Calculated properties

formula	symmetry	case	method	remark	result	measured
orthorhombic ordered Mg0.25Cd0.75O	Pmmm, #47	-	r2SCAN meta-GGA	-	minimum optical phonon frequency ω_min at the Γ point (imaginary modes negative) 13.72 cm^-1	-
cubic Ge1 Pd1 Ti1	F-43m, #216	-	DFT (PBEsol)	-	heat of formation -0.66 eV atom⁻¹	-
orthorhombic Fe1 Ti1	Cmmm, #65	-	DFT (PBEsol)	-	D(E) averaged from about 0.2 eV below to about 0.2 eV above EF 0.561 states/eV per atom; spin polarization ratio near the Fermi energy 12.65 %; largest single-site spin moment (m_max) 1.024 μ_B	-
trigonal Ba1 Bi2 O6	P-31m, #162	-	r2SCAN meta-GGA	-	volume per atom 17.5 Å3/atom	-
rhombohedral Cu1 S3 Sn1	R-3, #148	-1.5% uniaxial strain along [0001]	r²SCAN+D3(BJ)	-	lattice parameter a 6.233 Å; lattice parameter c 18.27 Å; crystal density 4.513 g cm⁻³; nearest-neighbor distance averaged over all atoms 2.257 Å; shortest Sn–neighbor distance in the first coordination shell 2.557 Å; longest Sn–neighbour distance in the first coordination sphere 2.562 Å	-
monoclinic Cd1 Hg1 S3 Se1 Zn2	Pm, #6	+2.4% biaxial strain in the (001) plane	HSE06 hybrid DFT	-	volume per atom 24.1 Å3/atom	-
Mg4STe3	P3m1	-	PET-OMat-S (machine-learned potential)	-	heat of formation -0.97 eV atom⁻¹	-
monoclinic I1 Mn1 O2 Sb1	P21/m, #11	on the lattice of CdSbO2I	mTASK	-	total magnetic moment per atom 1.00 μ_B/atom	-
cubic aluminum vanadate	F-43m, #216	+1% biaxial strain in the (001) plane	DFT-LDA	-	volume per atom 20.7 Å3/atom	-
InAl4P5	Cm	-	PBEsol+D3(BJ)	doubtful	effective mass of electrons 0.33 m_0	-
tetragonal Ba3 O4 Sn1	I4/mmm, #139	-	GAM	-	volume per atom 21.3 Å3/atom	-
monoclinic Cd3 Mg1 S3 Se1	Pm, #6	-	MS1	-	heat of formation -0.86 eV atom⁻¹	-
MgScNO	P4/mmm	+2.4% uniaxial strain along [001]	DFT (PBEsol)	-	volume per atom 10.6 Å3/atom	-
orthorhombic As1 Ca2 Mg1 P1	Cmc21, #36	-	r2SCAN meta-GGA	-	computed lowest direct bandgap 1.890 eV	-
BaNiO3	P63mc	+1.5% uniaxial strain along [11-20]	PET-OMat-S (machine-learned potential)	-	volume per atom 13.7 Å3/atom	unstrained BaNiO3 (P63mc): volume 13.20 Å³/atom (diffraction)
orthorhombic Ga1 In1 P1 Sb1	Pmm2, #25	-	DFT (PBEsol)	without LO-TO splitting	highest phonon wavenumber at q = 0 (without LO–TO splitting) 299 cm^-1	-